ordered GaAs₀.₇₅P₀.₂₅ (No. 215) by r2SCAN => V/N 22.1 A^3/atom
HfSi₄TiZr₂ (No. 6), (001) biaxial strain, ε = -3% by r2SCAN => V/N 16.0 A^3/atom
AlAs₆Ga₅ (No. 8) by PET-OMat-S (machine-learned potential) => V/N 23.8 A^3/atom
As₂Ni₂Sr (No. 139) by PBE => V/N 18.4 A^3/atom
HfSi5N8 (I-4) by PBE => V/N 10.7 A^3/atom
ordered GeS₀.₅Se₀.₅ (No. 166), at 0.5 gigapascals by PBEsol => V/N 20.1 A^3/atom
B2 BrK by PET-MAD-S 1.6 (machine-learned potential) => V/N 31.6 A^3/atom [expt.: BrK (Fm-3m): volume 35.94 Å³/atom (diffraction)]
Co₂NiRuSi₈ (No. 12) by revPBE => V/N 13.8 A^3/atom